First-principles data

* lithium tantalum niobium oxide Li₂TaNbO₆ in C2/m: GGA-PBE mean atomic volume 12.6 Å³ per atom
* cesium lithium bismuth bromide Cs₂LiBiBr₆ in P4/mmm: GGA-PBE mean atomic volume 38.7 Å³ per atom
* magnesium cobalt oxide MgCoO₂ in P4/mmm: MACE-MPA-0 (machine-learned potential) mean atomic volume 10.6 Å³ per atom
* YAl2 in Fd-3m: GGA-PBEsol mean atomic volume 19.8 Å³ per atom
* LiSbS₂ in R3̄m: GGA-PBEsol mean atomic volume 19.7 Å³ per atom
* vanadium sulfide V₂S₅ in Cmmm, external pressure of 1.5 GPa: DFT-LDA (remark: doubtful) mean atomic volume 20.0 Å³ per atom
* In₂AlN₂As in P3m1: GGA-PBEsol mean atomic volume 17.0 Å³ per atom
* LaNiGa2 in Cmmm, at 9 GPa: r²SCAN mean atomic volume 18.1 Å³ per atom
* intermetallic LaCoIn₂ in Cmcm: GGA-PBE mean atomic volume 23.5 Å³ per atom
* Pb₂SSe in R3̄m: GGA-PBE mean atomic volume 28.4 Å³ per atom
* lutetium nickel carbide LuNiC₂ in Amm2: GGA-PBE mean atomic volume 11.6 Å³ per atom
* Li₅Cl₄Br in I4/mmm: GGA-PBE mean atomic volume 18.2 Å³ per atom
* magnesium cadmium zinc oxide Mg₆CdZnO₈ in C2/m: MACE-MPA-0 (machine-learned potential) mean atomic volume 10.2 Å³ per atom
* B₃NP₂ in Imm2, biaxial ε_∥ = +3%, (100) plane: PET-OMAD-S (machine-learned potential) mean atomic volume 10.0 Å³ per atom
* SiGe in I4̄m2: Tersoff (force field) mean atomic volume 21.3 Å³ per atom
* SiC in P6̄m2: GFN1-xTB (tight binding) mean atomic volume 16.0 Å³ per atom; vs experiment: SiC (R3m): volume = 10.33 Å³/atom (diffraction)
* gold aluminum telluride AuAlTe₂ in P3m1: SevenNet-0 (machine-learned potential) mean atomic volume 31.2 Å³ per atom
* potassium niobium oxide KNbO₃ in Amm2, biaxial ε_∥ = -2.25%, (100) plane: PET-OMat-S (machine-learned potential) mean atomic volume 13.3 Å³ per atom; vs experiment: unstrained KNbO3 (Amm2): volume = 12.94 Å³/atom (diffraction)
* HgZnSSe in P3m1: RPBE mean atomic volume 26.3 Å³ per atom
* HfNb5N6 in P-6m2: PET-OMat-S (machine-learned potential) mean atomic volume 11.0 Å³ per atom
* zinc-blende MgSe in F4̄3m: DFT-LDA mean atomic volume 25.3 Å³ per atom
* GeSi₅N₈ in Pm, -1% uniaxial deformation along [010]: GGA-PBEsol mean atomic volume 10.7 Å³ per atom
* orthorhombic InS in Pnnm, -0.75% biaxial strain in the (001) plane: PET-MAD-S 1.6 (machine-learned potential) (remark: doubtful: it relaxed to a cell whose proportions differ from the given one's by over 8%) mean atomic volume 24.5 Å³ per atom; vs experiment: unstrained InS (Pnnm): volume = 23.29 Å³/atom (diffraction)
* Zn₂SSe in P3m1, biaxial ε_∥ = -4.5%, (0001) plane: Stillinger-Weber (force field) mean atomic volume 20.4 Å³ per atom
* manganese nitride Mn₄N in Pm3̄m: SevenNet-0 (machine-learned potential) mean atomic volume 10.5 Å³ per atom; vs experiment: volume = 11.57 Å³/atom (diffraction)
* Sn₂SiGe₃ in Cm, +0.5% uniaxial deformation along [010]: GGA-PBEsol mean atomic volume 26.0 Å³ per atom
* antiperovskite Co₃ZnN, ferromagnetic order: GGA-PBE mean atomic volume 10.5 Å³ per atom
* calcium manganese oxide CaMnO₃ in Pm3̄m, external pressure of 2.5 GPa: PET-OMat-S (machine-learned potential) mean atomic volume 10.8 Å³ per atom
* tantalum oxide Ta₂O₅ in Cmmm: GGA-PBEsol mean atomic volume 13.8 Å³ per atom; vs experiment: Ta2O5 (Pmmm): volume = 12.73 Å³/atom (diffraction)
* B₄N₃Sb in P6̄m2: r²SCAN+D3(BJ) mean atomic volume 12.7 Å³ per atom
* MgCoTi2O6 in R3, +3.6% uniaxial strain along [1-100]: rigid-ion Morse (force field) mean atomic volume 10.8 Å³ per atom
* WMoGeSi₃ in Amm2, -1.5% uniaxial deformation along [010]: CHGNet 0.3.0 (machine-learned potential) mean atomic volume 14.1 Å³ per atom